Simulation summary

DFT-LDA run on vanadium pentoxide (V2O5) (I4/mmm, #139), pressure: 1.5 GPa finished: volume = 14.8 Å³ per atom [experiment: V2O5 (Pmmn) at ambient pressure: volume 12.91 Å³/atom (diffraction)]